DFT results

[DFT-r2SCAN] O3 Sb2 (space group Iba2): mean electron mass = 0.58 electron masses
[r2SCAN, on the structure from HSE06, of the electrons alone, at long wavelengths] ZnCN2 (space group I-4m2): refractive index in r2SCAN = 1.852, birefringence in r2SCAN = 0.588
[DFT-r2SCAN] Nb1 O4 Tl3 (space group P63): volume = 24.6 Å³ per atom
[G₀W₀@r2SCAN (with r2SCAN's spin-orbit coupling added)] H1 N1 Ra1 Sr1 (space group R-3m): calculated least direct gap by G0W0 with spin-orbit coupling = 2.69 eV, calculated excess of the least direct gap over the band gap by G0W0 with spin-orbit coupling = 0.30 eV
[DFT-r2SCAN] Au1 Ba1 (space group Pm-3m): width of the clear window above the lowest plasmon = 0.00 eV, width of the hyperbolic range of photon energy = 0.00 eV, chroma C* = 20, lightness L* = 68, redness a* = -8, yellowness b* = 19
[DFT-r2SCAN] B2 K3 Nb3 O12 (space group P31m): electronic permittivity = 4.08, lowest optical vibration = 83 cm⁻¹, highest vibration at Γ, with the longitudinal shift = 1407 cm⁻¹, polar coupling factor 1/ε∞ − 1/ε0 = 0.202
[r2SCAN, of the electrons alone, at long wavelengths] Ba1 S3 Sn1 (space group Pnma): refractive index = 2.593, birefringence = 0.203
[r2SCAN with spin-orbit coupling] Bi1 Cs2 Hg2 Sb1 (space group Imm2): band gap by r2SCAN with spin-orbit coupling = 0.55 eV, topological band gap by r2SCAN = 0.55 eV
[DFT-r2SCAN] Ni4 P1 (space group P-421c): energy of formation = -0.27 eV per atom
[DFT-HSE06] Al2 P2 Sr1 (space group P63/mmc): calculated least direct gap = 2.07 eV
[DD-r2SCANH with spin-orbit coupling] Cs2 H6 Na1 Y1 (space group Fm-3m): excess of the least direct gap over the band gap by DD-r2SCANH = 0.04 eV
[r2SCAN+rVV10] half-Heusler MgNiBi: share of sunlight that a flat surface absorbs = 45 %, plasmonic quality −ε1/ε2 at 250 nm = 0.00, ratio of the second-greatest to the greatest of the three principal plasma energies = 1
[DFT-HSE06] Al1 Ge1 H1 Sr1 (space group P3m1): energy of formation = -0.57 eV per atom
[r2SCAN with the coupling to phonons] Li1 P2 Sn2 (space group R-3m): Sommerfeld coefficient γ in r2SCAN = 5.69 mJ/(mol K²)
[r2SCAN+rVV10 with independent particles and r2SCAN+rVV10's gap, where absorption reaches 1 per μm] Cl2 Pd2 S1 (space group I41/amd) (remark: by direct transitions alone, 0.29 eV above the indirect gap): photon energy at which absorption reaches 1 per μm = 1.36 eV
[DFT-HSE06] Cr2 Na1 O8 Sc1 (space group I-4m2): calculated least direct gap = 3.24 eV
[r2SCAN+rVV10] O3 Pb1 Te1 (space group P21/c) (remark: without LO-TO splitting): top optical phonon = 745 cm⁻¹
[DFT-PBEsol] K1 N3 Ti2 (space group P-3m1): net moment = 0.00 μB per atom
[DFT-HSE06] Cl4 In1 Na1 Zn1 (space group Pnma): calculated band gap = 4.58 eV
[DFT-r2SCAN] Li2 P1 S4 Tm3 (space group R-3m): energy of formation = -2.08 eV per atom
[DFT-r2SCAN] Be2 Ge1 O4 (space group R-3): net moment = 0.00 μB per atom
[DFT (LDA)] C1 K1 N1 O1 (space group R3m): net moment = 0.00 μB per atom
[DFT-HSE06] gamma-CuBr (space group F-43m): calculated band gap = 2.16 eV [measured: band gap = 2.91 eV (zinc blende, 300 K)]
[DFT-r2SCAN] La2 O2 S1 (space group Amm2): energy of formation = -3.36 eV per atom [measured: La2 O2 S1 (P-3m1): formation enthalpy = -1724 kJ/mol (powder, average of compiled experimental values)]